DFT results

rock-salt GaN (Fm-3m) by DFT-PBE (remark: without LO-TO splitting) => highest zone-center phonon 210 cm⁻¹; vs expt.: GaN (F-43m): highest zone-centre phonon = 552 cm⁻¹
cubic cobalt monogermanide (#216) by LAK => volume 19.0 Å³ per atom
cubic TiPt (#221), using the HfPt cell parameters by DFT-PBE => magnetic moment 0.00 μB per atom
MgF2 (Imma), started as Imma by DFT-r2SCAN (remark: doubtful: it includes the strain energy of another functional's geometry) => energy relative to the Pa-3 structure 103.3 meV/atom
tetragonal AgCuIn4 (#97) by DFT-PBE => lowest optical phonon at the zone centre (negative if imaginary) 60.75 cm⁻¹
Co2Ni2CuPd (P3m1), -2% uniaxial strain along [0001] by EAM (force field) => energy relative to the unstrained cell 3.544 meV/atom, uniaxial stress, positive in tension -4.754 GPa
orthorhombic Ca2Mn2O5 (#55) by DFT-HSE06 (remark: not the ground state) => magnetic moment 0.89 μB per atom
orthorhombic PdIr3GeSi (#51) by MACE-MPA-0 (machine-learned potential) => shear modulus (Hill average) 66.61 GPa, Young's modulus (Hill average) 183.0 GPa, Poisson's ratio (Hill average) 0.374, longitudinal speed of sound in a polycrystal 4.698 km/s, transverse speed of sound in a polycrystal 2.111 km/s, elastic Debye temperature 290.6 K